We ran HSE06 hybrid DFT on monoclinic ScLa2 (#15) and found that its calculated electronic band gap is 0.00 eV. When monoclinic Ba3Pt3AlZn2In3 (#8) is calculated with optB88-vdW, the electronic density of states near the Fermi level (within about 0.4 eV) is 0.583 states/eV per atom. We ran HSE06 hybrid DFT on orthorhombic ordered Sn0.5Ge0.25Si0.25 (#25) (-0.75% strain applied along the [010] axis) and found that its calculated electronic band gap is 0.00 eV. When orthorhombic B3AlP3As (#38) (pressurized to 3 GPa) is calculated with WC, the electronic density of states near the Fermi level (within about 0.2 eV) is 0.070 states/eV per atom. We ran r2SCAN meta-GGA on tetragonal Ti3Ru (#123) and found that its phonon-limited basal-plane resistivity at room temperature is 38.22 μΩ-cm, its phonon-limited electrical resistivity ρc at room temperature is 64.50 μΩ-cm, its EPC constant λ is 1.064 and its electron mean free path (EMFP) at room temperature is 2.363 nm. When orthorhombic ScAgHfS4 (#74) (lattice parameters set to ScAgTiS4 values) is calculated with DFT (PBEsol) (remark: doubtful: the gap is so narrow that the bands may be crossed or inverted), the calculated Eg (direct) is 0.090 eV. We ran DFT (PBEsol) on tetragonal In2GaAlP4 (#115) and found that its bulk modulus B is 76 GPa. We ran r2SCAN+D3(BJ) on Zr2Te4SeS (Pm) and found that its formation energy per atom is -1.00 eV per atom. We ran rMS-RPBEl on Ba2Sr2Zn (P4/mmm) and found that its electronic density of states near the Fermi level (within about 0.2 eV) is 1.324 states/eV per atom. When orthorhombic Al2Ga2P3As (#42) is calculated with LAK, the volume per atom is 21.6 Å^3/atom. When Pb2Sn2SeS2Te (Cm) is calculated with vdW-DF2, the reciprocal of the direction-averaged inverse hole effective mass is 0.271 mₑ and the alloy formation enthalpy from the Cm parent compounds Pb2Sn2S3Te and Pb2Sn2Se3Te is -0.342 meV/atom. When cubic ordered Si0.25Ge0.75C (#215) is calculated with PET-OMAD-S+D3(BJ) (machine-learned potential), the alloy formation enthalpy from the F-43m parent compounds SiC and GeC is 10.40 meV/atom. When Sr2WCO6 (P-1) is calculated with r2SCAN meta-GGA, the ΘD (elastic) is 387.7 K. We ran DFT (PBEsol) on tetragonal LiIn4F5 (#87) and found that its lowest zone-center optical phonon frequency (negative if imaginary) is 25.26 cm⁻¹. When Ag2CdSiSe2Te2 (C2) is calculated with DFT (PBEsol), the CBM effective mass is 0.06 mₑ. When Li2CdSnS4 (I-42m) is calculated with PET-OMAD-S (machine-learned potential) (remark: without LO-TO splitting), the highest-frequency Γ mode without LO–TO splitting is 380 cm⁻¹. We ran DFT (PBEsol) on tetragonal Sr3BeN2O (#123) (remark: doubtful) and found that its relative permittivity εr (electronic contribution, averaged over directions) is 5.224, its directionally averaged lattice thermal conductivity κL at room temperature is 5.055 W/m-K, its κ_lat ⊥ c at room temperature is 5.890 W/m-K, its lattice thermal conductivity in the c direction at room temperature is 3.386 W/m-K, its average lattice thermal conductivity of the isotopically pure crystal at room temperature is 5.069 W/m-K and its directionally averaged long-wavelength refractive index is 2.286. When fergusonite lanthanum niobate (#15) (+1.6% strain applied along the [001] axis) is calculated with M11, the calculated electronic band gap is 11.19 eV. Experiment gives unstrained LaNbO4 (monoclinic fergusonite, C2/c) a band gap of 4.35 eV (powder, UV-vis diffuse reflectance). When monoclinic Mg3ZnSe3Te (#6) is calculated with r2SCAN meta-GGA, the formation energy per atom is -1.22 eV per atom. We ran mBJ on BeHgSi2P4 (I-4) and found that its reciprocal of the direction-averaged inverse hole effective mass is 0.351 mₑ. When orthorhombic Hf2WPd (#65) is calculated with HSE06 hybrid DFT, the calculated electronic band gap is 0.00 eV. When Nb2VC3 (P-3m1) is calculated with PET-OMAD-S (machine-learned potential), the lowest zone-center optical phonon frequency (negative if imaginary) is 127.2 cm⁻¹. We ran GAM on tetragonal CrCu2ScN (#123) (remark: doubtful: a reported test of magnetic order or of stability may not show what is said of it) and found that its largest on-site spin moment is 2.963 μB. When Ti2Ag5Au (Cmmm) is calculated with HSE06 hybrid DFT (remark: doubtful), the ω_max(Γ) of the simulation cell is 214.3 cm⁻¹.